Relaxed structures from a DFT study of Br on O's site in HfSiO4 (I41/amd)

They can include metastable forms and reference structures, such as a clean host or a free molecule. Learned potentials proposed many of the starting structures, and made any amorphous part.

A periodic cell (BrHf16O63Si16, charge +1), relaxed in r2SCAN with forces of up to 0.48 eV/Å left:
96
Lattice="6.5812 -6.5812 5.9708 6.5812 6.5812 5.9708 -6.5812 -6.5812 5.9708" pbc="T T T"
O -1.203 -1.767 2.626
O 1.241 -1.878 2.674
Si 0.01 -1.695 3.716
Hf 3.311 1.656 3.736
O 3.248 -0.433 4.116
O 3.347 -2.875 4.152
O 0.022 -0.4 4.711
O -0.023 -2.861 4.849
Hf 0.021 -4.92 5.246
Si 3.289 -1.642 5.211
O 4.564 -4.954 5.633
O -4.481 -4.858 5.582
O -2.054 -4.937 5.638
O 2.113 -4.937 5.64
O 4.52 1.617 5.626
O 2.087 1.612 5.662
O 2.073 -1.649 6.29
O 4.51 -1.608 6.285
Hf 6.535 4.604 6.642
Si -3.281 -4.922 6.698
Si 3.339 -4.939 6.711
Hf 0.001 -1.655 6.698
Hf 6.58 -1.593 6.669
Si 3.311 1.624 6.722
O 0.014 -6.146 7.119
O 0.012 -3.717 7.139
O 6.518 -3.592 7.093
O 6.593 0.372 7.144
O 6.576 2.713 7.099
Br 6.935 -6.225 7.317
O 3.36 -6.153 7.797
O -3.312 -6.147 7.78
O -3.289 -3.718 7.789
O 3.315 -3.719 7.785
O 3.321 0.419 7.809
O 3.317 2.851 7.788
Hf -3.295 -8.258 8.2
Hf 3.299 -8.236 8.206
Si 0.004 -4.939 8.201
Hf 3.286 -1.65 8.206
Si 6.594 1.556 8.241
Si 6.566 -4.413 8.444
O -1.216 -8.216 8.595
O 1.224 -8.216 8.597
O 1.216 -1.655 8.604
O 7.793 -1.662 8.641
O -1.217 -1.649 8.595
O 5.362 -1.644 8.639
O -1.214 -4.963 9.275
O 1.217 -4.96 9.28
O 5.379 1.621 9.297
O 7.81 1.625 9.299
O 5.333 -4.726 9.379
O 7.814 -4.574 9.424
Si 0.004 -8.223 9.655
Hf 3.268 -4.931 9.714
Si -0.005 -1.649 9.673
Si 6.575 -1.6 9.721
Hf 3.316 1.646 9.699
Hf 9.872 1.64 9.701
O 3.295 -9.437 10.095
O 3.309 -7.008 10.101
O 3.267 -2.866 10.104
O 9.919 -2.862 10.113
O 3.263 -0.428 10.128
O 9.883 -0.429 10.114
O 0.002 -9.435 10.728
O 0.003 -7.019 10.748
O -0.024 -2.92 10.722
O 6.541 -2.805 10.822
O -0.01 -0.451 10.758
O 6.591 -0.389 10.789
Hf 0.016 -11.465 11.048
Si 3.297 -8.226 11.182
Hf 0.003 -5.001 11.155
Si 3.269 -1.659 11.19
Si 9.873 -1.648 11.184
Hf 6.583 -4.918 11.254
O 2.063 -4.953 11.607
O 4.5 -4.963 11.627
O 2.071 -8.224 12.253
O 4.51 -8.219 12.262
O 2.042 -1.738 12.259
O 11.097 -1.679 12.261
O 4.482 -1.637 12.274
O 8.663 -1.644 12.266
Si 3.281 -4.956 12.692
Hf 6.572 -1.627 12.67
O 6.584 -6.161 13.076
O 6.586 -3.72 13.093
O 3.267 -6.168 13.772
O 3.301 -3.743 13.772
Si 6.589 -4.948 14.148
Hf 3.294 -8.23 14.173
O 5.374 -4.946 15.226
O 7.807 -4.941 15.218

A periodic cell (BrHf16O63Si16, charge -1), relaxed in r2SCAN with forces of up to 0.50 eV/Å left:
96
Lattice="6.5812 -6.5812 5.9708 6.5812 6.5812 5.9708 -6.5812 -6.5812 5.9708" pbc="T T T"
O -1.232 -1.853 2.671
O 1.232 -1.85 2.67
Si 0 -1.743 3.726
Hf 3.25 1.66 3.739
O 3.313 -2.869 4.142
O 3.246 -0.428 4.124
O 0 -2.925 4.844
O 0 -0.472 4.757
Hf 0 -5.04 5.22
Si 3.28 -1.643 5.205
O -4.509 -4.904 5.611
O -2.082 -4.949 5.65
O 2.081 -4.95 5.649
O 4.508 -4.901 5.611
O 4.507 1.647 5.63
O 2.078 1.616 5.674
O 2.074 -1.651 6.288
O 4.51 -1.613 6.259
Hf 6.582 4.657 6.628
Si -3.316 -4.926 6.715
Si 3.315 -4.926 6.714
Hf 0 -1.691 6.696
Hf 6.581 -1.577 6.665
Si 3.301 1.644 6.726
O 6.583 -3.624 7.021
O 0 -6.154 7.114
O 0 -3.732 7.14
O 6.58 0.427 7.065
O 6.582 2.742 7.116
Br 6.577 -6.173 7.431
O -3.35 -6.143 7.795
O 3.35 -6.143 7.795
O -3.326 -3.705 7.787
O 3.324 -3.705 7.787
O 3.277 0.439 7.803
O 3.292 2.857 7.802
Hf -3.31 -8.234 8.202
Hf 3.31 -8.235 8.202
Si 0 -4.946 8.203
Hf 3.312 -1.616 8.199
Si 6.581 1.552 8.226
O -1.233 -8.208 8.609
O 1.232 -8.207 8.61
O -1.22 -1.662 8.604
O 1.22 -1.661 8.604
O 5.3 -1.373 8.598
O 7.862 -1.369 8.598
Si 6.583 -3.853 8.66
O -1.225 -4.962 9.271
O 1.225 -4.961 9.271
O 5.362 1.597 9.288
O 7.8 1.597 9.288
O 5.357 -4.706 9.419
O 7.806 -4.709 9.419
Si 6.582 -1.825 9.614
Si 0 -8.225 9.653
Hf 3.331 -4.921 9.71
Si 0 -1.647 9.669
Hf 3.289 1.641 9.708
Hf 9.872 1.641 9.708
O 3.268 -9.45 10.114
O 3.336 -7.009 10.094
O 3.307 -2.845 10.107
O 9.854 -2.845 10.106
O 3.231 -0.411 10.139
O 9.933 -0.411 10.139
O 0 -9.435 10.714
O -0.001 -7.014 10.74
O 0 -2.916 10.714
O 0 -0.457 10.761
O 6.582 -0.509 10.755
O 6.58 -2.833 11.011
Hf 0 -11.466 11.13
Si 3.301 -8.224 11.176
Hf 0 -4.985 11.151
Si 3.283 -1.64 11.193
Si 9.88 -1.64 11.192
Hf 6.581 -4.954 11.261
O 4.502 -4.965 11.645
O 2.074 -4.935 11.601
O 2.071 -8.193 12.229
O 4.507 -8.233 12.26
O 2.057 -1.723 12.258
O 11.105 -1.725 12.258
O 4.472 -1.613 12.294
O 8.69 -1.613 12.294
Si 3.28 -4.937 12.696
Hf 6.581 -1.646 12.67
O 6.581 -6.191 13.102
O 6.582 -3.743 13.167
O 3.304 -6.142 13.774
O 3.288 -3.724 13.772
Hf 3.269 -8.197 14.17
Si 6.581 -4.981 14.187
O 5.362 -4.972 15.256
O 7.801 -4.972 15.256

A periodic cell (BrHf16O63Si16, atomic moments summing to 0.6 μB), relaxed in r2SCAN with forces of up to 0.38 eV/Å left:
96
Lattice="6.5812 -6.5812 5.9708 6.5812 6.5812 5.9708 -6.5812 -6.5812 5.9708" pbc="T T T"
O -1.229 -1.84 2.666
O 1.229 -1.839 2.666
Si 0 -1.72 3.722
Hf 3.279 1.654 3.743
O 3.315 -2.867 4.144
O 3.252 -0.43 4.125
O 0 -0.443 4.744
O 0 -2.893 4.85
Hf 0 -4.974 5.238
Si 3.283 -1.643 5.209
O -4.515 -4.905 5.609
O -2.084 -4.945 5.649
O 2.084 -4.945 5.649
O 4.515 -4.904 5.61
O 4.514 1.635 5.634
O 2.081 1.607 5.675
O 2.072 -1.648 6.293
O 4.508 -1.613 6.272
Hf 6.581 -1.572 6.643
Hf 6.582 4.657 6.639
Si -3.318 -4.931 6.713
Si 3.317 -4.931 6.713
Hf 0 -1.676 6.7
Si 3.305 1.632 6.728
O 6.582 -3.587 7.036
O 0 -6.15 7.119
O 0 -3.725 7.141
O 6.581 0.406 7.11
O 6.582 2.739 7.109
Br 6.58 -6.154 7.419
O -3.348 -6.147 7.796
O 3.348 -6.147 7.796
O -3.316 -3.711 7.788
O 3.315 -3.711 7.788
O 3.306 0.424 7.808
O 3.295 2.849 7.801
Hf -3.308 -8.239 8.202
Hf 3.308 -8.239 8.202
Si 0 -4.943 8.205
Hf 3.288 -1.636 8.204
Si 6.582 1.567 8.236
O -1.227 -8.208 8.598
O 1.227 -8.207 8.598
Si 6.581 -3.983 8.613
O -1.217 -1.656 8.604
O 1.216 -1.656 8.604
O 5.332 -1.533 8.621
O 7.83 -1.532 8.621
O -1.222 -4.957 9.276
O 1.221 -4.956 9.276
O 5.364 1.614 9.297
O 7.798 1.614 9.298
O 5.343 -4.679 9.423
O 7.82 -4.679 9.423
Si 0 -8.219 9.648
Hf 3.301 -4.927 9.714
Si 6.581 -1.697 9.684
Si 0 -1.643 9.676
Hf 3.293 1.642 9.708
Hf 9.869 1.643 9.707
O 3.266 -9.448 10.114
O 3.329 -7.011 10.096
O 3.275 -2.855 10.11
O 9.887 -2.855 10.109
O 3.252 -0.421 10.129
O 9.912 -0.421 10.129
O 0 -9.426 10.715
O -0.001 -7.009 10.739
O 0 -2.91 10.722
O 0 -0.449 10.764
O 6.581 -0.447 10.773
O 6.581 -2.817 10.912
Hf 0 -11.462 11.102
Si 3.298 -8.224 11.18
Hf 0 -4.98 11.156
Si 3.28 -1.646 11.192
Si 9.883 -1.647 11.192
Hf 6.581 -4.955 11.262
O 4.5 -4.974 11.646
O 2.067 -4.946 11.605
O 2.073 -8.193 12.243
O 4.509 -8.23 12.264
O 2.058 -1.71 12.263
O 11.105 -1.711 12.263
O 4.484 -1.629 12.279
O 8.678 -1.629 12.279
Si 3.275 -4.949 12.699
Hf 6.581 -1.636 12.674
O 6.581 -6.179 13.095
O 6.582 -3.734 13.123
O 3.275 -6.157 13.779
O 3.285 -3.732 13.771
Hf 3.292 -8.217 14.175
Si 6.581 -4.962 14.17
O 5.363 -4.956 15.24
O 7.799 -4.957 15.24

A periodic cell (BrHf42O167Si42, charge +1), relaxed in r2SCAN with forces of up to 0.14 eV/Å left:
252
Lattice="-13.1625 0 5.9708 -6.5812 -13.1625 0 3.2906 3.2906 14.927" pbc="T T T"
O -4.513 -8.207 0.329
Si -3.288 -4.947 0.741
O -6.614 -10.118 1.153
Br -6.368 -12.777 1.335
O -9.79 -12.731 1.827
O -3.293 -6.16 1.824
O -3.282 -3.73 1.823
Hf -3.283 -1.658 2.242
Si -6.579 -4.88 2.251
Si -6.593 -10.964 2.49
O -1.212 -1.796 2.641
O -7.796 -8.18 2.677
O -5.367 -8.192 2.678
O -5.356 -1.632 2.657
O -11.942 -11.529 3.315
O -7.799 -4.907 3.321
O -5.362 -4.905 3.322
O -7.829 -11.268 3.431
O -5.348 -11.179 3.457
Hf -9.869 -4.94 3.728
Hf -3.295 -4.935 3.735
Si -6.58 -1.639 3.728
Hf -9.9 -11.508 3.753
Si -6.583 -8.155 3.764
O -9.879 -7.012 4.149
O -3.293 -7.006 4.148
O -9.866 -2.87 4.132
O -3.299 -2.86 4.146
O -3.263 -0.429 4.137
O -9.896 -9.441 4.151
O 0.009 -0.408 4.727
O -13.164 -9.49 4.802
O -13.164 -7.075 4.798
O -6.577 -6.95 4.833
O -6.587 -2.849 4.813
O -6.584 -0.43 4.813
O -6.606 -9.37 4.862
Hf -13.174 -11.546 5.235
Si -9.879 -8.227 5.232
Hf -13.164 -5.063 5.181
Hf -6.585 -4.907 5.24
Si -9.884 -1.664 5.221
Si -3.287 -1.642 5.226
Hf -6.58 -11.493 5.309
O -15.243 -11.534 5.643
O -11.096 -11.528 5.642
O -17.67 -11.446 5.588
O -11.1 -4.96 5.636
O -8.664 -4.937 5.636
O -4.509 -4.922 5.638
O -2.075 -4.932 5.636
O -8.664 -11.535 5.67
O -15.24 -8.252 6.303
O -11.097 -8.247 6.308
O -8.664 -8.218 6.314
O -4.505 -8.225 6.304
O -11.115 -1.74 6.287
O -8.675 -1.643 6.31
O -4.509 -1.639 6.299
O -2.071 -1.636 6.305
Si -16.473 -11.509 6.707
Si -9.886 -11.526 6.734
Hf -13.164 -8.304 6.718
Hf -6.587 -8.203 6.735
Si -9.878 -4.954 6.716
Si -3.291 -4.93 6.713
Hf -13.188 -2.021 6.653
Hf -6.585 -1.65 6.718
O -13.166 -10.342 7.136
O -6.581 -10.308 7.147
O -13.163 -6.279 7.135
O -6.584 -6.143 7.141
O -13.172 -3.922 7.107
O -6.59 -3.715 7.136
O -6.587 0.406 7.139
O 0 0.421 7.13
O -16.468 -10.3 7.796
O -9.882 -10.307 7.807
O -9.88 -6.168 7.796
O -3.293 -6.148 7.787
O -9.868 -3.742 7.801
O -3.288 -3.715 7.796
O -9.933 0.43 7.789
O -3.31 0.424 7.811
Si -13.162 -11.548 8.223
Hf -16.447 -8.225 8.217
Hf -9.875 -8.235 8.216
Hf -3.286 -8.228 8.19
Si -13.164 -5.099 8.237
Si -6.583 -4.93 8.218
Hf -9.878 -1.676 8.211
Hf -3.293 -1.641 8.211
Si 0.002 1.631 8.225
O -14.381 -8.264 8.629
O -11.946 -8.272 8.635
O -7.797 -8.233 8.626
O -5.363 -8.229 8.621
O -11.936 -1.854 8.635
O -5.37 -1.653 8.62
O -7.806 -1.648 8.625
O -1.214 -1.649 8.619
O -14.385 -11.533 9.292
O -11.949 -11.533 9.301
O -14.382 -5 9.294
O -11.946 -4.998 9.295
O -7.798 -4.938 9.296
O -5.364 -4.928 9.289
O -1.215 1.632 9.296
O 1.223 1.631 9.291
Hf -16.429 -11.505 9.725
Si -13.164 -8.257 9.71
Si -6.578 -8.231 9.702
Hf -9.866 -4.946 9.705
Hf -3.29 -4.925 9.686
Si -13.16 -1.705 9.7
Si -6.585 -1.651 9.702
Si 0.002 -1.653 9.7
Hf -3.29 1.645 9.706
O -16.418 -9.437 10.126
O -9.863 -9.449 10.125
O -9.868 -7.017 10.117
O -3.289 -7.002 10.083
O -9.845 -2.872 10.123
O -3.29 -2.853 10.111
O -9.913 -0.434 10.1
O -3.289 -0.423 10.116
O -13.166 -9.466 10.795
O -6.577 -9.446 10.784
O -13.163 -7.035 10.785
O -6.582 -7.015 10.783
O -13.182 -2.877 10.825
O -6.585 -2.864 10.783
O -6.584 -0.434 10.781
O 0.007 -0.438 10.782
Si -3.29 -8.224 11.136
Si -16.446 -8.22 11.2
Si -9.869 -8.23 11.199
Hf -13.163 -4.957 11.21
Hf -6.58 -4.936 11.194
Si -9.88 -1.646 11.192
Si -3.292 -1.638 11.192
Hf -6.571 1.632 11.209
Hf 0.009 1.638 11.194
O -17.661 -11.549 11.64
O -15.232 -11.532 11.607
O -8.651 -4.951 11.608
O -11.086 -4.941 11.607
O -4.506 -4.906 11.593
O -2.07 -4.908 11.592
O -4.5 1.649 11.612
O 2.077 1.621 11.596
O -2.064 1.652 11.609
O -4.501 -8.205 12.228
O -15.233 -8.219 12.283
O -11.082 -8.23 12.281
O -8.652 -8.225 12.281
O -11.096 -1.648 12.272
O -8.661 -1.631 12.269
O -4.507 -1.63 12.273
O -2.075 -1.634 12.271
Hf -13.157 -8.24 12.692
Hf -6.593 -8.229 12.681
Si -9.868 -4.942 12.683
Si -3.288 -4.88 12.659
Hf -13.164 -1.666 12.689
Hf -0.004 -1.655 12.68
Hf -6.585 -1.649 12.684
Si -9.856 1.63 12.702
Si -3.28 1.662 12.684
O -13.157 -10.31 13.106
O -6.559 -10.303 13.105
O -13.157 -6.16 13.097
O -6.562 -6.155 13.104
O -13.16 -3.731 13.113
O -6.581 -3.721 13.095
O -6.575 0.423 13.103
O -0.001 0.42 13.094
O -3.288 -6.098 13.732
O -16.438 -10.309 13.767
O -9.859 -10.29 13.767
O -9.866 -6.156 13.767
O -9.867 -3.726 13.759
O -3.287 -3.674 13.754
O -9.85 0.419 13.784
O -3.279 0.449 13.766
Hf -3.288 -8.133 14.008
Hf -9.861 -8.223 14.186
Si -13.159 -4.95 14.185
Si -6.575 -4.933 14.178
Hf -9.869 -1.656 14.176
Hf -3.289 -1.597 14.172
Si -6.574 1.638 14.185
Si 0.005 1.634 14.172
O -14.372 -8.233 14.592
O -11.937 -8.234 14.596
O -7.766 -8.238 14.597
O -5.321 -8.206 14.576
O -11.945 -1.654 14.589
O -7.794 -1.659 14.588
O -5.358 -1.641 14.594
O -1.215 -1.64 14.59
O 1.236 1.582 15.242
O -14.377 -4.949 15.258
O -11.941 -4.949 15.26
O -7.79 -4.94 15.258
O -5.355 -4.903 15.256
O -7.788 1.636 15.264
O -5.356 1.644 15.261
O -1.198 1.658 15.266
Hf -3.289 -4.803 15.648
Si -13.157 -8.235 15.671
Si -6.538 -8.224 15.668
Hf -9.866 -4.946 15.661
Si -6.579 -1.649 15.669
Hf -9.863 1.627 15.673
Hf -3.284 1.667 15.67
O -16.452 -9.454 16.064
O -9.862 -9.44 16.085
O -9.863 -7.015 16.085
O -9.868 -2.882 16.073
O -3.287 -2.8 16.093
O -9.87 -0.449 16.088
O -3.285 -0.389 16.087
O -6.558 -7.007 16.747
O -13.165 -2.87 16.749
O -6.585 -0.434 16.749
O -13.16 -9.448 16.756
O -13.156 -7.018 16.751
O -6.574 -2.863 16.754
Si -9.869 -8.228 17.165
Hf -13.16 -4.943 17.16
Hf -6.582 -4.934 17.168
Si -9.871 -1.672 17.154
Hf -6.581 1.638 17.166
O -11.086 -4.965 17.569
O -8.651 -4.963 17.571
O -8.653 1.618 17.572
O -4.505 1.658 17.578
O -15.24 -8.209 18.196
O -11.084 -8.238 18.245
O -11.086 -1.699 18.236
O -8.658 -1.693 18.239
Hf -13.147 -8.227 18.647
Si -9.871 -4.993 18.641
Si -9.872 1.632 18.645
O -13.161 -6.152 19.061
O -13.161 -3.723 19.069
O -6.608 2.86 19.085
O -9.884 0.352 19.689
O -9.876 2.846 19.71
Si -13.164 -4.94 20.148
O -11.94 -1.675 20.558

A periodic cell (BrHf42O167Si42, charge -1), relaxed in r2SCAN:
252
Lattice="-13.1625 0 5.9708 -6.5812 -13.1625 0 3.2906 3.2906 14.927" pbc="T T T"
O -4.511 -8.193 0.295
Si -3.28 -4.926 0.736
O -6.582 -10.17 1.055
Br -6.581 -12.747 1.451
O -9.818 -12.727 1.829
O -3.242 -6.135 1.815
O -3.302 -3.717 1.822
Si -6.581 -4.903 2.232
Hf -3.276 -1.65 2.247
O -7.854 -7.923 2.618
O -5.309 -7.928 2.619
Si -6.585 -10.427 2.695
O -1.233 -1.845 2.676
O -5.356 -1.638 2.658
O -11.931 -11.517 3.323
O -7.803 -4.93 3.3
O -5.363 -4.935 3.304
O -7.807 -11.287 3.461
O -5.362 -11.286 3.46
Si -6.583 -8.39 3.651
Hf -9.869 -4.943 3.724
Hf -3.295 -4.938 3.728
Si -6.575 -1.668 3.736
Hf -9.833 -11.495 3.76
O -9.862 -2.87 4.133
O -3.259 -0.431 4.142
O -9.859 -9.419 4.154
O -9.924 -6.989 4.167
O -3.244 -6.986 4.165
O -3.316 -2.869 4.156
O -13.168 -9.478 4.808
O -13.165 -7.054 4.803
O -6.584 -7.076 4.788
O -6.584 -2.888 4.807
O -0.002 -0.458 4.776
O -6.58 -0.448 4.814
O -6.583 -9.404 5.055
Hf -13.166 -11.547 5.233
Si -9.885 -8.211 5.239
Hf -13.158 -5.026 5.198
Hf -6.583 -5.031 5.195
Si -9.871 -1.663 5.221
Si -3.29 -1.646 5.225
Hf -6.585 -11.516 5.309
O -17.666 -11.486 5.598
O -8.661 -4.953 5.628
O -4.51 -4.951 5.632
O -11.095 -4.94 5.641
O -2.071 -4.923 5.645
O -8.668 -11.555 5.7
O -15.247 -11.527 5.655
O -11.098 -11.518 5.65
O -15.236 -8.243 6.293
O -11.109 -8.25 6.311
O -8.691 -8.2 6.343
O -4.477 -8.198 6.34
O -11.093 -1.725 6.291
O -2.079 -1.652 6.311
O -8.663 -1.643 6.306
O -4.508 -1.636 6.304
Hf -13.162 -1.923 6.646
Si -16.485 -11.51 6.722
Si -9.897 -11.528 6.745
Hf -13.172 -8.289 6.725
Hf -6.585 -8.227 6.728
Si -9.87 -4.948 6.715
Si -3.296 -4.936 6.711
Hf -6.587 -1.676 6.707
O -13.17 -10.339 7.136
O -13.164 -6.246 7.138
O -6.587 -6.149 7.119
O -13.167 -3.873 7.106
O -6.589 -3.724 7.13
O -6.591 0.401 7.138
O -6.586 -10.328 7.221
O -0.004 0.393 7.159
O -16.501 -10.289 7.797
O -9.888 -10.313 7.825
O -9.886 -6.159 7.801
O -3.28 -6.146 7.796
O -9.854 -3.736 7.8
O -3.303 -3.72 7.793
O -9.927 0.429 7.798
O -3.324 0.42 7.822
Si -13.183 -11.55 8.221
Hf -16.48 -8.196 8.206
Hf -9.874 -8.233 8.216
Hf -3.291 -8.228 8.203
Si -13.163 -5.05 8.229
Si -6.585 -4.939 8.2
Hf -9.887 -1.658 8.212
Hf -3.298 -1.645 8.212
Si -0.005 1.602 8.252
O -14.38 -8.257 8.628
O -11.945 -8.262 8.638
O -7.808 -8.229 8.649
O -5.354 -8.226 8.647
O -11.931 -1.849 8.644
O -7.811 -1.654 8.623
O -5.372 -1.658 8.622
O -1.222 -1.657 8.626
O -14.402 -11.526 9.292
O -11.965 -11.535 9.301
O -14.375 -4.976 9.3
O -11.944 -4.987 9.294
O -7.797 -4.952 9.288
O -5.368 -4.945 9.278
O -1.224 1.597 9.325
O 1.218 1.598 9.32
Hf -16.501 -11.499 9.728
Si -13.168 -8.251 9.707
Si -6.581 -8.237 9.71
Hf -9.869 -4.944 9.702
Hf -3.291 -4.931 9.684
Si -13.163 -1.714 9.699
Si -6.591 -1.652 9.695
Si -0.003 -1.656 9.699
Hf -3.303 1.644 9.716
O -16.469 -9.42 10.127
O -9.868 -9.449 10.135
O -9.871 -7.014 10.123
O -3.284 -7.003 10.104
O -9.85 -2.876 10.127
O -3.295 -2.856 10.109
O -9.91 -0.436 10.107
O -3.298 -0.426 10.12
O -13.164 -9.46 10.794
O -6.581 -9.455 10.79
O -13.161 -7.032 10.787
O -6.581 -7.018 10.789
O -13.161 -2.895 10.824
O -6.588 -2.866 10.775
O -6.591 -0.436 10.778
O 0.003 -0.447 10.788
Si -16.446 -8.207 11.206
Si -9.868 -8.227 11.205
Si -3.287 -8.222 11.175
Hf -13.164 -4.958 11.21
Hf -6.585 -4.941 11.184
Si -9.88 -1.648 11.192
Si -3.295 -1.642 11.192
Hf -6.595 1.638 11.195
Hf 0 1.634 11.207
O -15.238 -11.516 11.62
O -11.088 -4.945 11.611
O -8.656 -4.947 11.605
O -4.51 -4.902 11.579
O -2.07 -4.902 11.582
O -4.513 1.65 11.614
O 2.077 1.631 11.607
O -2.077 1.654 11.621
O -17.666 -11.561 11.669
O -4.505 -8.211 12.25
O -15.222 -8.235 12.282
O -11.084 -8.226 12.283
O -8.652 -8.224 12.287
O -11.089 -1.654 12.28
O -8.661 -1.634 12.268
O -4.513 -1.631 12.268
O -2.076 -1.635 12.268
Si -3.291 -4.888 12.65
Hf -13.159 -8.239 12.692
Hf -6.58 -8.225 12.692
Si -9.87 -4.941 12.686
Hf -13.166 -1.666 12.681
Hf -0.001 -1.653 12.679
Hf -6.589 -1.644 12.679
Si -9.857 1.633 12.715
Si -3.296 1.665 12.691
O -13.158 -10.304 13.107
O -6.569 -10.304 13.111
O -13.156 -6.163 13.103
O -6.585 -6.145 13.087
O -13.156 -3.731 13.117
O -6.595 -3.712 13.083
O -6.582 0.429 13.099
O -0.01 0.425 13.093
O -3.291 -6.106 13.704
O -3.293 -3.672 13.731
O -16.444 -10.31 13.788
O -9.872 -10.285 13.771
O -9.868 -6.154 13.77
O -9.868 -3.723 13.761
O -9.846 0.418 13.794
O -3.29 0.451 13.769
Hf -3.288 -8.139 14.113
Hf -9.861 -8.221 14.193
Si -13.155 -4.95 14.185
Si -6.587 -4.927 14.165
Hf -9.875 -1.654 14.179
Hf -3.292 -1.6 14.172
Si -6.576 1.642 14.183
Si 0 1.635 14.181
O -14.373 -8.233 14.598
O -11.938 -8.232 14.6
O -7.785 -8.223 14.615
O -5.365 -8.192 14.555
O -11.945 -1.658 14.597
O -7.804 -1.64 14.579
O -5.373 -1.628 14.584
O -1.206 -1.632 14.581
O -7.798 -4.934 15.247
O -5.362 -4.898 15.223
O 1.223 1.572 15.248
O -14.375 -4.948 15.256
O -11.939 -4.949 15.262
O -7.79 1.643 15.264
O -5.358 1.65 15.259
O -1.212 1.663 15.262
Hf -3.29 -4.809 15.635
Si -13.157 -8.232 15.676
Si -6.546 -8.212 15.68
Hf -9.859 -4.944 15.675
Si -6.592 -1.63 15.662
Hf -9.866 1.634 15.682
Hf -3.284 1.667 15.682
O -3.29 -2.765 16.017
O -16.449 -9.449 16.087
O -9.865 -9.436 16.094
O -9.869 -7.013 16.093
O -9.868 -2.874 16.077
O -9.868 -0.443 16.094
O -3.286 -0.38 16.096
O -13.165 -2.874 16.746
O -6.626 -2.837 16.744
O -6.585 -0.416 16.741
O -13.158 -9.447 16.758
O -13.156 -7.015 16.752
O -6.534 -6.99 16.752
Si -9.858 -8.225 17.179
Hf -13.156 -4.943 17.159
Hf -6.552 -4.901 17.162
Si -9.87 -1.665 17.161
Hf -6.573 1.644 17.165
O -11.086 -4.956 17.575
O -8.655 -4.952 17.572
O -8.65 1.63 17.57
O -4.502 1.653 17.582
O -15.231 -8.212 18.221
O -11.088 -1.686 18.236
O -8.66 -1.674 18.246
O -11.082 -8.24 18.254
Si -9.867 -4.977 18.649
Si -9.866 1.645 18.65
Hf -13.156 -8.23 18.663
O -13.157 -6.151 19.056
O -13.149 -3.72 19.057
O -6.593 2.854 19.079
O -9.87 0.371 19.689
O -9.866 2.847 19.723
Si -13.156 -4.936 20.138
O -11.938 -1.649 20.549
